First-principles data

Measurements on B (phase not stated) at ambient pressure find a Poisson's ratio of 0.2, a longitudinal speed of sound of 14.2 km/s (ceramic, ultrasonic velocity), a transverse speed of sound of 9 km/s and a Debye temperature of 1220 K (calorimetric, fit at T near theta/2). With PET-OMAD-S (machine-learned potential), we obtain for alpha-B [R-3m] (under an applied pressure of 10 GPa) a second-order elastic constant C44 of 224.0 GPa, a VRH Poisson's ratio of 0.123, a longitudinal acoustic velocity (polycrystalline average) of 14.12 km s⁻¹, a S-wave velocity of the polycrystalline material of 9.261 km s⁻¹ and a θ_D from elastic constants of 1592 K.
With HSE12s+SOC, we obtain for hexagonal Hf₂BSe [P6₃/mmc] (cell parameters taken from Hf₂CSe) a N(E) within ~0.2 eV of E_F of 0.324 states/eV per atom.
Calculations on TaV5C3 [R3] with WC (remark: doubtful: the average over energy may be far from the value at the Fermi level itself, and can even change the other way) yield a N(E) within ~0.2 eV of E_F of 0.420 states/eV per atom.
As measured, NbN (Fm-3m) has a volume of 10.50 Å³/atom (diffraction). Calculations on tetragonal NbN (niobium nitride) [I4₁md] with CHGNet 0.3.0+D3(BJ) (machine-learned potential) yield a mean atomic volume of 10.9 A^3/atom.
Calculations on Ca2In2S5 [P-3m1] (-0.8% biaxial strain in the (0001) plane) with DFT (LDA) yield a theoretical minimum direct band gap of 0.529 eV.
With DFT-PBEsol, we obtain for orthorhombic LuSc₂In₂N₅ (lutetium scandium indium nitride) [Imm2] (remark: without LO-TO splitting) a highest Γ-point phonon frequency of 594 1/cm.
With rVV10, we obtain for Hf2Nb2CN3 [Pmm2] (remark: doubtful: it includes the strain energy of another functional's geometry) a formation energy per atom of -1.26 eV per atom.
Calculations on Nb3Mn2Pd [P4/mmm] with DFT-PBEsol yield a mean atomic volume of 14.7 A^3/atom.